At the TPSS level, CdB2CGe (No. 46) (pressurized to 9 GPa) shows a density of states within about 0.2 eV of the Fermi energy of 0.213 states/eV per atom.
According to GGA-PBEsol, Sc2InGaN4 (R-3m) has a computed minimum vertical band gap of 2.221 eV.
According to vdW-DF-cx, Hf5SnN6 (C2/m) (-2.4% biaxial strain in the (010) plane) has a density of states within about 0.4 eV of the Fermi energy of 0.297 states/eV per atom.
At the GGA-PBEsol level, Co3Mn (No. 47) (remark: doubtful) shows a length of lattice vector a of 2.432 Å, a b-axis lattice constant of 3.441 Å, a c-axis length of 4.885 Å, a density of 9.413 g/cc, a mean nearest-neighbor separation of 2.432 Å and a shortest interatomic distance involving Co of 2.432 Å.
According to HSE06@PBE, BiBaNa (No. 189) has a computed minimum vertical band gap of 0.966 eV.
At the GGA-PBEsol level, FeNi (Pm-3m) shows a magnetic moment per atom of 1.74 Bohr magnetons per atom. Measurements on FeNi (alloy, Fm-3m) find a saturation moment per atom of 1.64 μB (magnetic induction).
According to GGA-PBEsol, Zr2HfN3 (No. 139) (-1% equibiaxial strain in (100)) has a V/N of 11.5 Å³/atom.
At the GGA-PBE level, GaAlAsSb (R3m) (+0.5% uniaxial strain along [0001]) shows a strain energy per atom of 0.202 meV/atom and an axial stress under uniaxial loading (tensile positive) of 0.517 GPa.
According to PBE+U, NiMn3As2O9 (No. 5) has a maximum atom-resolved spin moment of 4.620 Bohr magnetons.
According to GGA-PBE, hexagonal delafossite copper scandium oxide has a density of 4.452 g/cc, a mean nearest-neighbor separation of 1.917 Å, a length of lattice vector a of 3.249 Å, a c-axis length of 11.46 Å and a mean distance between the scandium site and the 6 closest atoms of 2.136 Å. In experiments on it, a = 3.218, c = 11.405 Å (250 K, diffraction).
According to GGA-PBEsol, Nb3Ta2Ti3C4 (No. 156) (+1.2% equibiaxial strain in (0001)) has a V/N of 13.6 Å³/atom.
At the r²SCAN level, body-centered cubic molybdenum shows a density of states within about 0.2 eV of the Fermi energy of 0.562 states/eV per atom and an average v_F of 8.380 10⁵ m/s.